DFT results

Crystal, Symmetry, System, Theory, Remark, Result, lab value
cubic BaF2, Fm-3m, -, r²SCAN0, -, mean atomic volume 19.6 Å³/atom, volume = 19.86 Å³/atom (diffraction)
Ca4PrO(BO3)3, Cm, -, DFT-PBE, 4f levels left out, calculated Eg^dir 4.34 eV, -
InI, Cmcm, based on the r²SCAN-rVV10 crystal structure, r²SCAN with spin-orbit coupling, "by independent particles and with the shift to HSE06's gap, at long wavelengths", refr. index 3.01; optical birefringence 0.241, -
tetragonal TlS, I4/mcm, based on the r²SCAN-rVV10 crystal structure, DD-RSH-CAM with spin-orbit coupling, -, calculated Eg^dir 1.33 eV, "TlS (TlS II, α-NaFeO2 type, R-3m): optical gap = 1.0 eV (298 K, high-pressure phase retained at ambient pressure, uncertainty 0.1 eV, optical absorption)"
Sr2Bi2O5, Pnma, geometry optimized with r2SCAN, G₀W₀@PBE, -, calculated Eg 3.77 eV, -
Tl6SI4, P4/mnc, -, rev-vdW-DF2, -, lattice parameter along the a axis 9.202 Å; length of lattice vector c 9.674 Å, "a = 9.176, c = 9.588 Å (293 K, diffraction)"
delta-Y2S3, P21/m, -, r²SCAN+D4, -, mean atomic volume 23.7 Å³/atom, "volume = 23.57 Å³/atom (293 K, diffraction)"
filled skutterudite CeFe4P12, Im-3, -, r²SCAN0, -, site-resolved spin magnetic moment of Ce 0.95 μ_B, -
beta-Nb3Br8, -, -, AM05, it relaxed far from the starting structure, calculated Eg^dir 0.16 eV, "optical gap = 0.37 eV (layer-dimerized low-temperature phase, single crystal, FTIR transmission spectroscopy)"
Bi2WO6, Pca21, -, r²SCAN+D3, -, lattice parameter along the a axis 5.441 Å; lattice constant b 16.446 Å; length of lattice vector c 5.446 Å, "a = 5.437, b = 16.43, c = 5.458 Å (diffraction, on the paper's own axes)"
CsCdInTe3, C2/c, based on the r²SCAN-rVV10 crystal structure, "r²SCAN+rVV10 with independent particles and HSE06's gap, where absorption reaches 1 per μm", -, calculated optical gap E_opt 2.15 eV, band gap = 1.78 eV (monoclinic)
titanite-type CaSi2O5, C2/c, -, rVV10, -, elastic stiffness constant C33 344 GPa; elastic stiffness constant C44 22.9 GPa; elastic stiffness constant C66 85.4 GPa, -
cubic GeTe, Fm-3m, -, r²SCAN+D3, -, lattice parameter along the a axis 5.938 Å, a = 6.02 Å (cubic)
H4B2O4, P21/c, -, revTPSS, it relaxed far from the starting structure, calculated Eg^dir 5.41 eV, -
heazlewoodite (Ni3S2), -, -, r²SCAN+D4, -, site-resolved spin magnetic moment of Ni 0.00 μ_B, -
AlB2-type VB2, P6/mmm, -, revPBE+D3, -, lattice parameter along the a axis 2.955 Å; length of lattice vector c 2.961 Å, "a = 3, c = 3.1 Å (hexagonal)"
CoB, Pnma, -, r²SCANh, -, ΔHf -0.14 eV/atom, -
monoclinic Cu2GeS3, Cc, -, rev-vdW-DF2, -, lattice parameter along the a axis 6.458 Å; lattice constant b 11.263 Å; length of lattice vector c 6.496 Å; angle β between lattice vectors a and c 109.12 deg, a = 5.3 Å (on the paper's own axes)
cubic TiBr4, -, -, DFT-r2SCAN, -, cohesive energy per atom 3.37 eV/atom, cohesive energy = 3.13 eV per atom (heats of formation)
Ag7PbP3S12, P21/c, -, r²SCAN+D4, -, calculated Eg 1.98 eV, Ag7PbP3S12 (monoclinic): band gap = 2.09 eV
KV2O4(IO3)3, Ima2, -, rVV10, -, calculated Eg^dir 1.49 eV, -
Ir2S3, Pbcn, -, r²SCAN-L, -, ΔHf -0.46 eV/atom, "formation enthalpy = -234 kJ/mol, or -0.485 eV/atom"
wurtzite-derived Zn2PN3, -, -, r²SCAN+D3, -, calculated Eg 3.20 eV, "optical gap = 3.7 eV (at an unstated temperature, by diffuse reflectance spectroscopy, on a powder)"
MnP-type PtGe, Pnma, -, BLYP, -, ΔHf -0.39 eV/atom, formation enthalpy = -91 kJ/mol (by direct synthesis calorimetry)